DFT results

Formula & Symmetry & Functional & Remark & Calculated VBM–CBM gap [eV] & observed \\
\hline
Sr$_4$V$_3$O$_{10}$ & Immm, orthorhombic & hybrid DFT (HSE06) & - & 0.00 & - \\
BaCrS$_3$ & Pnma, orthorhombic & hybrid DFT (HSE06) & - & 0.00 & - \\
CdZnO$_2$ & P3m1, trigonal & DFT (r2SCAN) & - & 0.28 & - \\
Ca$_2$Cu$_4$GeSi$_3$ & P$\bar{4}$m2, tetragonal & hybrid DFT (HSE06) & - & 0.00 & - \\
C$_5$H$_8$IN$_3$ & P2$_1$/c, monoclinic & hybrid DFT (HSE06) & - & 2.76 & - \\
VRu2Zn & Cmcm & DFT (r2SCAN) & - & 0.00 & - \\
LiGaV$_4$O$_8$ & I$\bar{4}$, tetragonal & r2SCAN+U & - & 1.35 & - \\
Zr$_2$Ni$_2$Cu & P4/mbm, tetragonal & DFT (r2SCAN) & - & 0.00 & - \\
Li$_4$ZrF$_8$ & Pnma, orthorhombic & hybrid DFT (HSE06) & - & 8.52 & - \\
Er$_6$Ni$_2$Sn & Immm, orthorhombic & DFT (r2SCAN) & 4f levels left out & 0.00 & - \\
TiRhAl & P63/mmc & DFT (r2SCAN) & - & 0.00 & - \\
RbOs$_2$O$_8$ & P$\bar{1}$, triclinic & hybrid DFT (HSE06) & - & 0.00 & - \\
C$_{12}$H$_8$CdN$_8$ & C2/c, monoclinic & hybrid DFT (HSE06) & - & 3.32 & - \\
Ca$_3$Ag$_2$Zn & P4/mmm, tetragonal & DFT (r2SCAN) & - & 0.00 & - \\
La2Ir3AuGa4 & P-4m2 & DFT (r2SCAN) & - & 0.00 & - \\
Ca$_2$RuO$_4$ & I4/mmm, tetragonal & DFT (r2SCAN) & - & 0.00 & - \\
Sr$_2$SiSe$_4$ & Ama2, orthorhombic & hybrid DFT (HSE06) & - & 3.43 & - \\
BiRhO$_3$ & Pnma, orthorhombic & hybrid DFT (HSE06) & - & 1.71 & band gap 1.3 eV (powder, diffuse reflectance) \\
Fe3B2 & P4/mbm & hybrid DFT (HSE06) & - & 0.00 & - \\
FrLi$_2$P & Pmmn, orthorhombic & hybrid DFT (HSE06) & - & 1.17 & - \\
CuMgGe$_2$O$_6$ & C2/c, monoclinic & hybrid DFT (HSE06) & - & 3.58 & - \\
K$_2$IBr & Pmmn, orthorhombic & hybrid DFT (HSE06) & - & 4.97 & - \\
Ba$_2$SeO$_5$ & I4mm, tetragonal & DFT (r2SCAN) & - & 2.60 & - \\
Ca4ZnCoSi4O14 & P-4 & r2SCAN+U & - & 3.61 & - \\